Crystal; Space group; Case; Functional; Remark; Result; experiment
Pd3Rb2Se4; Fmmm; -; r2SCAN; -; "mass per unit volume 5.41 g cm⁻³; formation energy ΔE_cp relative to the most competing phases -66 meV per atom; cohesive energy of the solid 3.49 eV/atom"; -
GaZrAsO6; P312; -; HSE06; -; calculated E_g 4.93 eV; -
CsRh3O6; C2/m; (100) surface; r2SCAN; -; surface energy per unit area 0.82 J/m2; -
K3SbS4; Cmc21; -; the study of doping limits (r²SCAN+rVV10, against HSE06's band edges); -; n-type doping limit below the conduction band minimum 0.50 eV; -
Al7Sb2Te8; C2; -; an optimally tuned hybrid (PBE-based, with a spin-orbit correction); -; calculated E_g^dir − E_g (optimally tuned hybrid) 0.00 eV; -
Pd5BaSi; P4/mmm; -; r2SCAN; -; formation energy from the elements -0.46 eV/atom; -
CuGeSiO5; P21/m; -; r²SCAN+U+rVV10; -; calculated band gap of the free-standing monolayer 2.55 eV; -
SiB6; R-3m; -; r2SCAN; -; bulk modulus B_0 148 GPa; -
(110)-oriented GaCsTe2 surface; I4/mcm; -; band alignment in G0W0 (on r²SCAN's bands); about 1.3 eV more on a face of like energy; "G0W0 ionization potential 3.89 eV; EA (G0W0, most stable surface) 1.64 eV"; -
ZnY5SrS5; P4/nmm; -; r2SCAN; -; magnetic moment 0.00 μB per atom; -
CrAgCs2Te4; Fddd; -; r²SCAN+rVV10; -; atomic volume 37.4 Å^3/atom; -
In2Pt3P2; R-3m; neutral indium monovacancy; r²SCAN+rVV10; -; total magnetic moment difference (cell with one vacancy minus perfect cell) 0.00 Bohr magnetons; -
BaZn3N3H6ClF4; P1; -; HSE06; -; formation energy from the elements -1.41 eV/atom; -
Pd2MnLi; Fm-3m; -; r2SCAN; -; atomic volume 14.1 Å^3/atom; -
HoSnGe; Cmcm; -; r2SCAN; -; "shear modulus G 46 GPa; Young's modulus (Y) 115 GPa"; -
Co4Sc5Li3; P4/mmm; -; r2SCAN; -; "shear modulus G 32 GPa; Young's modulus (Y) 76 GPa"; -
Zr5ScMg6N12; I-4m2; -; r2SCAN; -; magnetic moment 0.00 μB per atom; -
MnMoNbZr3Ge3; P212121; -; r2SCAN; -; atomic volume 17.8 Å^3/atom; -
Li2HfO3; C2/c; element: O; r2SCAN; -; formation energy of a surface O vacancy 6.60 eV; -
Al4ZnNb10; P42/mnm; -; r²SCAN, harmonic; -; "minimum optical phonon frequency at q = 0 (r2SCAN, imaginary given as negative) 99 1/cm; r2SCAN frequency of the highest-lying Γ phonon before the LO-TO correction 363 1/cm; r2SCAN minimum phonon frequency ω_min over cell-doubling modes (< 0 if imaginary) 56 1/cm; r2SCAN most negative phonon frequency (0 if no imaginary modes) 0 1/cm; r²SCAN maximum phonon frequency ω_max 363 1/cm; average phonon frequency (r2SCAN) 202 1/cm"; -
Pd3NaO4; Pmmm; -; r2SCAN; -; "shear modulus G 45 GPa; Young's modulus (Y) 119 GPa"; -
Ni5AlSi; P4/mmm; (113) surface; r2SCAN; -; surface energy per unit area 2.20 J/m2; -
(101)-oriented Co6O12H5 surface; P21/m; on: anion; r2SCAN; -; energy of adsorption E_ad of H bound to an anion -1.41 eV; -
Ca3SiO; Pnma; -; HSE06; -; "calculated min. direct gap 0.64 eV; mass per unit volume 2.62 g cm⁻³; formation energy ΔE_cp relative to the most competing phases -17 meV per atom"; band gap 0.87 eV (powder, diffuse reflectance)
InGa5O6H6F12; P-1; treated as non-magnetic; r2SCAN; -; atomic volume 10.0 Å^3/atom; -
Cs5SbO5; Pna21; -; r2SCAN; -; "mass per unit volume 4.80 g cm⁻³; formation energy ΔE_cp relative to the most competing phases 18 meV per atom; cohesive energy of the solid 3.36 eV/atom"; -
AlGaAs2; P41212; -; r²SCAN+rVV10; -; formation energy from the elements -0.43 eV/atom; -
Li2Mg7Zn3O11; P4/mmm; -; r2SCAN; -; "mass per unit volume 4.16 g cm⁻³; cohesive energy of the solid 4.63 eV/atom"; -
Co3CsGe4; R-3m; -; r²SCAN+rVV10; -; atomic volume 19.0 Å^3/atom; -
Zr3MnSe7; P-3; -; r²SCAN+rVV10; -; "weighted surface energy of the Wulff shape 0.50 J/m2; area fraction of the dominant facet family in the Wulff shape 37 %; Wulff shape flatness 2.09; crystal elongation from the Wulff construction 1; sphericity of the Wulff shape 0.84; E_f of a 5 nm nanoparticle -1.328 eV/atom"; -
(010)-oriented Be2GeSi5As4 surface; Cm; -; r2SCAN; -; surface energy per unit area 1.09 J/m2; -
Zr2Cr2SiO12; Pbcn; -; r2SCAN; -; "mass per unit volume 3.01 g cm⁻³; formation energy ΔE_cp relative to the most competing phases 31 meV per atom; cohesive energy of the solid 6.00 eV/atom"; -